Calculated properties

With DFT (PBE), we obtain for rhombohedral GaInO₃ [#155] (-1.5% biaxial strain in the (11-20) plane) a calculated lowest direct bandgap of 1.657 eV. Measurements on unstrained GaInO3 (β-Ga2O3 type, C2/m) find a band gap of 3.3 eV (approximate).

Calculations on Sr5Si3 [I4/mcm] with DFT (PBEsol) yield a V/N of 31.1 Å3/atom. Experiment gives it a volume of 32.17 Å³/atom (298 K, diffraction).

Calculations on trigonal Ni₃IrSi₂ [#164] with DFT-LDA yield a mean density of states in a window of roughly ±0.2 eV centred on E_F of 0.402 states/eV per atom.

Calculations on rhombohedral AlIn₄P₃As₂ [#160] (-2.4% biaxial strain in the (0001) plane, other dimensions held) with DFT (PBE) yield a calculated bandgap energy of 0.40 eV.

With r2SCAN+rVV10, we obtain for LaIr3Ge2 [P6/mmm] a V/N of 17.5 Å3/atom.

With DFT (PBEsol), we obtain for VSe2 [Pa-3] (at 3 GPa) a length of lattice vector a of 6.064 angstrom, a mass density of 6.223 g/cm3, an average nearest-neighbor distance ⟨d_NN⟩ of 2.511 angstrom and an average of the 6 shortest interatomic distances from the V site of 2.525 angstrom.

With DFT (PBE), we obtain for wurtzite CuI [#186] (+1.6% uniaxial strain along [0001]) a V/N of 28.3 Å3/atom. Measurements on unstrained CuI (P63mc) find a volume of 28.51 Å³/atom (diffraction).

Calculations on cubic YbSe [#225] (on the lattice of YbS) with DFT (PBE) yield a static dielectric constant of 10.8.

Calculations on tetragonal TiHfPb₂O₆ [#123] with DFT (PBEsol) yield a length of lattice vector a of 4.035 angstrom, a lattice parameter c of 7.985 angstrom, a mass density of 9.410 g/cm3 and an average nearest-neighbor distance ⟨d_NN⟩ of 2.137 angstrom.

With RPBE, we obtain for tetragonal Hg₃Mn [#123] a mean density of states in a window of roughly ±0.4 eV centred on E_F of 0.501 states/eV per atom and a highest spin moment of any atom of 3.938 Bohr magnetons.

Calculations on rhombohedral Pb₂STe [#166] with DFT (PBEsol) yield a V/N of 29.3 Å3/atom.

Calculations on tetragonal K2SnCl6 [P4/mnc] (-1.5% uniaxial strain along [001]) with DFT (PBE) yield a total energy per atom referenced to zero strain of 0.280 meV/atom and a uniaxial stress (tension positive) of -0.164 GPa.

With GFN1-xTB (tight binding), we obtain for tetragonal GeSi₃ [#115] (remark: without LO-TO splitting) an ω_max(Γ) of 436 cm-1. Experimentally, Si0.75Ge0.25 (diamond-type random alloy, Fd-3m) has a highest zone-centre phonon of 502 cm⁻¹ (film, 300 K, Raman scattering).

Calculations on tetragonal TiBaO₃ with GW (G0W0 from PBE) yield a calculated lowest direct bandgap of 3.718 eV. Measurements on it find a smallest direct gap of 3.05 eV (tetragonal, single crystal, 298 K, from k^2 extrapolation, optical absorption edge).

With DFT (PBEsol), we obtain for rhombohedral SnMg₂GeO₆ [#146] (remark: without LO-TO splitting) an ω_max(Γ) of 648 cm-1.

Calculations on hexagonal NiTe (+1% biaxial strain in the (0001) plane) with MACE-MPA-0 (machine-learned potential) yield a total energy per atom referenced to zero strain of 1.957 meV/atom and a mean biaxial stress (tension positive) of 1.666 GPa.

Calculations on HfSi3C2Ge2 [Pm] with GFN1-xTB (tight binding) yield a V/N of 16.8 Å3/atom.

With DFT-LDA, we obtain for rhombohedral Ni₃Mg₂P [#166] a mean density of states in a window of roughly ±0.2 eV centred on E_F of 0.521 states/eV per atom.

With PBE+U, we obtain for tetragonal PbMgO₂ [#99] (at 3 GPa) a V/N of 16.1 Å3/atom.

With PET-OMat-S (machine-learned potential), we obtain for orthorhombic NiPdPtFe [#47] a formation energy from the elements of -0.15 eV per atom.

Calculations on PbSnTe2 [R-3m] with DFT (PBEsol) yield a V/N of 32.0 Å3/atom.

Calculations on trigonal Sn₃S₄Se₂ [#164] (+0.75% biaxial strain in the (0001) plane) with DFT-LDA yield an electron effective mass m* of 0.32 m₀.

Calculations on M'-TaYO₄ [#13] (at 5 GPa) with BLYP yield a V/N of 12.5 Å3/atom. In experiments on TaYO4 (P2/c) at ambient pressure, the volume is 12.22 Å³/atom (diffraction).

With DFT (PBEsol), we obtain for cubic ZnO [#216] (-4.5% biaxial strain in the (110) plane, other dimensions held) a lowest zone-center optical phonon frequency (negative if imaginary) of 444.0 cm-1.